Calculated properties

* Mn<sub>2</sub>Au<sub>4</sub>Pd<sub>3</sub> in C2/m, monoclinic: PET-OMat-S (machine-learned potential) (remark: not the ground state) cell volume per atom 16 A^3/atom
* NiVO<sub>4</sub> in C2/c, monoclinic: PET-OMat-S (machine-learned potential) cell volume per atom 12 A^3/atom
* SrMoO<sub>4</sub> in P2<sub>1</sub>/c, monoclinic: r2SCAN+rVV10 cell volume per atom 15 A^3/atom [observed: SrMoO4 (I41/a): volume 14.55 Å³/atom (diffraction)]
* NiCl<sub>2</sub> in P2<sub>1</sub>/c, monoclinic: r2SCAN+rVV10 cell volume per atom 20 A^3/atom [observed: NiCl2 (R-3m): volume 20.31 Å³/atom (diffraction)]
* VMoB2 in Pmc21: DFT (r2SCAN) cell volume per atom 10 A^3/atom
* ordered Ga<sub>0.5</sub>Al<sub>0.5</sub>P<sub>0.5</sub>As<sub>0.5</sub> in Cm, monoclinic: GFN1-xTB (tight binding) cell volume per atom 22 A^3/atom
* Sr3GeO in Pnma: hybrid DFT (HSE06) cell volume per atom 26 A^3/atom [observed: volume 25.73 Å³/atom (diffraction)]
* Ga<sub>4</sub>Al<sub>2</sub>P<sub>3</sub>Sb<sub>2</sub>As in R3, rhombohedral: DFT (r2SCAN) cell volume per atom 23 A^3/atom